Calculated properties

| compound | space group | theory | remark | result | measured |
|---|---|---|---|---|---|
| orthorhombic CeAsS | Pnma | r2SCAN meta-GGA | the magnetic order is undecided | site magnetic moment (max.) 0.93 Bohr magnetons; magnetic polarization J 0.00 T; abs((N_↑ − N_↓)/(N_↑ + N_↓)) at EF 0.00 % | - |
| orthorhombic CuGd2NaS4 | Cmcm | r2SCAN meta-GGA | - | site magnetic moment (max.) 6.96 Bohr magnetons; magnetic polarization J 0.00 T; E(lowest non-FM order) − E(FM) -3 meV per magnetic atom | - |
| rhombohedral MoCu2Br6 | R-3 | r²SCAN+rVV10 | - | site magnetic moment (max.) 1.80 Bohr magnetons; magnetic polarization J 0.10 T; E(lowest non-FM order) − E(FM) 14 meV per magnetic atom | - |
| trigonal CrTeCl | P3m1 | r²SCAN+rVV10 | the magnetic order is undecided | site magnetic moment (max.) 3.09 Bohr magnetons; magnetic polarization J 0.47 T; E(lowest non-FM order) − E(FM) 1 meV per magnetic atom | - |
| Gd3ScMo6O24 | P1 | r2SCAN meta-GGA | the magnetic order is undecided | site magnetic moment (max.) 6.88 Bohr magnetons; magnetic polarization J 0.54 T; E(lowest non-FM order) − E(FM) 0.0 meV per magnetic atom | - |
| 1T-CrTe2 | P-3m1 | r²SCAN+rVV10 | the magnetic order is undecided | site magnetic moment (max.) 2.96 Bohr magnetons; magnetic polarization J 0.38 T; abs((N_↑ − N_↓)/(N_↑ + N_↓)) at EF 28 %; E(lowest non-FM order) − E(FM) 3 meV per magnetic atom | saturation moment per atom 0.7 μB (magnetisation) |
| Fe13Pt3 | Pm-3m | r2SCAN meta-GGA | - | site magnetic moment (max.) 3.08 Bohr magnetons; magnetic polarization J 2.24 T; abs((N_↑ − N_↓)/(N_↑ + N_↓)) at EF 42 %; E(lowest non-FM order) − E(FM) 120 meV per magnetic atom | - |
| hexagonal Ga2Ni3Zr | P63/mmc | r2SCAN meta-GGA | the magnetic order is undecided | site magnetic moment (max.) 0.25 Bohr magnetons; magnetic polarization J 0.00 T; abs((N_↑ − N_↓)/(N_↑ + N_↓)) at EF 0.00 %; E(lowest non-FM order) − E(FM) -2 meV per magnetic atom | - |
| NbIn31Sb32 | P-43m | r²SCAN+rVV10 | - | site magnetic moment (max.) 1.29 Bohr magnetons; magnetic polarization J 0.00 T; E(lowest non-FM order) − E(FM) -3 meV per magnetic atom | - |
| monoclinic MoV8Sc7O32 | C2 | r2SCAN meta-GGA | the magnetic order is undecided | site magnetic moment (max.) 1.38 Bohr magnetons; magnetic polarization J 0.07 T; E(lowest non-FM order) − E(FM) 0.0 meV per magnetic atom | - |
| Ba2NiWO6 | Fm-3m | r²SCAN+U+rVV10 | - | site magnetic moment (max.) 1.73 Bohr magnetons; magnetic polarization J 0.00 T; E(lowest non-FM order) − E(FM) -12 meV per magnetic atom | ordered moment 2.3 μB (perovskite, for Ni, neutron diffraction) |
| rhombohedral Ga3Ni8Mn4Ge | R-3m | r2SCAN meta-GGA | - | site magnetic moment (max.) 3.67 Bohr magnetons; magnetic polarization J 1.12 T; abs((N_↑ − N_↓)/(N_↑ + N_↓)) at EF 43 %; E(lowest non-FM order) − E(FM) 11 meV per magnetic atom | - |